DFT results

Task: estimate the r2SCAN+DMFT at 600 K with no U on the anions, paramagnetic, at long wavelengths result for HfVO4 (P2/c) (double counting: following, bands: r2scan, kelvin: 600, wavelength: 633).
Answer: long-wavelength index of refraction from dynamical mean-field theory 2.50

Q: What does DFT (r2SCAN) give for MgHg2ZnSe4 (I-4)?
A: The formation enthalpy is -0.70 eV/atom.

Q: What does PBEsol, with HSE06's band energies give for Sm2O2S (P-3m1)?
A: The electron mobility weighted by the density-of-states effective mass to the power 3/2 is 48 cm²/(V s), the μ(m*_DOS/m0)^(3/2) for holes is 58 cm²/(V s), the hole mobility perpendicular to the c axis in a tetragonal, trigonal or hexagonal crystal is 18 cm²/(V s), the electron mobility along [001] (tetragonal) or [0001] (trigonal or hexagonal) is 40 cm²/(V s) and the ambipolar electron-hole mobility is 21.7 cm²/(V s).

Q: What does DFT (r2SCAN) give for the Ag2P3 (110) surface (C2/m)?
A: The surface energy σ is 0.72 J/m².

Q: What does r2SCAN+U give for Bi17W3O33 (P1)?
A: The theoretical bandgap energy is 1.38 eV.

When ZnWO4 (P2/c) is measured, the thermal conductivity is 4.54 W/(m K) (along c, 300 K, steady-state longitudinal heat flow).
Task: estimate the Boltzmann equation in r2SCAN result for ZnWO4 (P2/c).
Answer: wave-like tunneling fraction of the lattice thermal conductivity at 300 K from the Boltzmann transport equation with r2SCAN 8.40 %, highest-to-lowest directional ratio of lattice thermal conductivity κl at 300 K obtained by solving the BTE with r2SCAN force constants 2.48, lattice contribution to the thermal conductivity along the least conducting axis at 300 K, calculated by solving the BTE with the r²SCAN functional 2.59 W/(m K), ⟨Γ/ω⟩ (phonon BTE, r2SCAN, 300 K) 2.50 % and average κL (r2SCAN, 300 K) 4.37 W/(m K)

Experimentally, ScPO4 (I41/amd) has a density of 3.7 g/cm³ (tetragonal).
Q: What does DFT (r2SCAN) give for zircon-type ScPO4?
A: The ρ_calc is 3.69 g/cc, the energy above the convex hull of competing phases is -151 meV per atom and the cohesive energy is 6.29 eV/atom.

Task: estimate the DD-r2SCANH with spin-orbit coupling result for Na2MgSn2S6 (C2/m).
Answer: DD-r2SCANH minimum direct gap minus fundamental gap 0.27 eV

Experimentally, Mn5Si3 (P63/mcm) has a formation enthalpy of -48 kcal/mol (D88, 298 K).
Q: What does DFT (r2SCAN) give for hexagonal Mn5Si3?
A: The formation enthalpy is -0.37 eV/atom.

Task: estimate the DFT (r2SCAN) result for Ti3TaC4 (Pm-3m).
Answer: shear modulus μ 217 GPa and tensile modulus 520 GPa

Q: What does DFT (r2SCAN) give for SrCu4As2 (R-3m)?
A: The theoretical bandgap energy is 0.00 eV.

Task: estimate the linear response in r2SCAN result for Li3YIn4 (R-3m).
Answer: λep 1.20

Q: What does derived from AMSET without the carriers' screening of phonons (r2SCAN's bands fitted to HSE06's, with spin-orbit coupling), and from the phonons' Boltzmann equation (r2SCAN+rVV10) give for Bi2SeS2 (R-3m)?
A: The peak n-type ZT at 600 K with the lattice thermal conductivity scaled from 300 K is 0.196.

When BPO4 (I-4) is measured, the volume is 10.38 Å³/atom (diffraction).
Q: What does r2SCAN0 give for cristobalite-type BPO4 (I-4)?
A: The cell volume per atom is 10.4 Å³/atom.

Task: estimate the r2SCAN, with independent particles result for Lu2Se (P63/mmc).
Answer: extinction coefficient k of the film at 365 nm 1.19 and real part of the film's complex refractive index at 365 nm 2.41

Task: estimate the DFT (r2SCAN) result for the SrRh2Al10 (001) surface (Cmcm).
Answer: surface energy σ 1.08 J/m²

Q: What does DFT (r2SCAN) give for the CaPtCd (101) surface (Pnma)?
A: The surface energy σ is 0.94 J/m².

Q: What does DFT (r2SCAN) give for AgAlTe2 (I-42d) (remark: without LO-TO splitting)?
A: The maximum zone-center phonon frequency (no LO-TO splitting) is 314 1/cm.

Q: What does HSE06, on the structure from r2SCAN+U, of the electrons alone, at long wavelengths give for Ga2V4O11 (P-1)?
A: The refraction index is 2.339 and the optical anisotropy Δn is 0.237.

Task: estimate the DFT (r2SCAN) result for the LaB2C2 (102) surface (P4/mbm).
Answer: surface energy σ 1.73 J/m²

Q: What does DFT (r2SCAN) give for melilite-type Ca2BeSi2O7?
A: The phonon thermal conductivity κph in the direction where it is highest, from the Boltzmann equation with r2SCAN at 300 K is 3.90 W/(m K).

In the lab, CaFe2O4 (Pnma) shows a band gap of 1.9 eV (p-type).
Task: estimate the DFT (r2SCAN) result for calcium ferrite (CaFe2O4).
Answer: theoretical min. direct gap 1.05 eV

Task: estimate the perturbation theory (r2SCAN) result for β-GaS.
Answer: ε∞ used in AMSET 5.9

Q: What does Meep, on r2SCAN+D4 with the gap of HSE06 give for As2TeSe5 (Cmcm)?
A: The wire-grid polarizer extinction ratio at 365 nm is 25.1 dB and the wire-grid polarizer transmittance at 365 nm is 65 %.

Task: estimate the DFT (r2SCAN) result for thiospinel CuTi2S4.
Answer: magnetic moment per atom 0.11 Bohr magnetons per atom

Q: What does DFT (r2SCAN) give for As4S10 (R3c)?
A: The ρ_calc is 2.29 g/cc, the energy above the convex hull of competing phases is 232 meV per atom and the cohesive energy is 2.82 eV/atom.

Task: estimate the Boltzmann equation in r2SCAN, with Sb's mass set to 74.9 result for Mg2Ge2Sb3P (C2) (temperature: 300, mass of: Sb, mass: 74.9).
Answer: relative coherence contribution to the lattice thermal conductivity at 300 K (BTE, r2SCAN, one element's mass changed) 0.83 %, Γ_4ph/Γ_total of heat-carrying phonons at 300 K (r2SCAN, BTE, mass of one element changed) 9.5 %, phonon mean free path at 50% cumulative lattice thermal conductivity at 300 K (BTE, r2SCAN, one element's mass changed) 140.0 nm, κL along a at 300 K (BTE, r2SCAN, one element's mass modified) 9.18 W/(m K), b-axis lattice thermal conductivity at 300 K (BTE, r2SCAN) with the atomic mass of one element changed 8.95 W/(m K) and κL along c at 300 K (r2SCAN BTE, mass of one atomic species changed) 8.23 W/(m K)

Q: What does DFT (PBEsol) give for Mg3ZnGa3 (C2/m)?
A: The shear modulus μ is 20 GPa and the tensile modulus is 54 GPa.

When NaGaSi2O6 (C2/c) is measured, the bulk modulus is 122 GPa (clinopyroxene, 300 K).
Q: What does DFT (r2SCAN) give for NaGaSi2O6 (C2/c)?
A: The bulk modulus B0 is 129 GPa.

Q: What does DFT (r2SCAN) give for MgTi4N5 (I4/m)?
A: The line resistivity at 8 nm linewidth and 300 K (square cross-section, r2SCAN with any spin-orbit coupling correction) is 21.0 μΩ-cm, the r2SCAN Drude scattering time τ of electrons at 300 K, including any SOC correction is 7.8 fs, the phonon-limited resistivity at 77 K from the Ziman formula (r2SCAN, including any spin-orbit correction) is 1.50 μΩ-cm, the Drude plasma frequency from r2SCAN, SOC-corrected where applicable is 5.09 eV, the temperature coefficient of the phonon-limited resistivity at 300 K is 0.458 % per K and the resistivity anisotropy ρ_max/ρ_min (r2SCAN, with any spin-orbit correction) is 1.93.

Q: What does DFT (r2SCAN) give for BaLaCuTe3 (Pnma)?
A: The theoretical bandgap energy is 1.06 eV.

Q: What does DFT (r2SCAN) give for Rb2CrO3 (Cmce)?
A: The magnetic moment per atom is 0.00 Bohr magnetons per atom.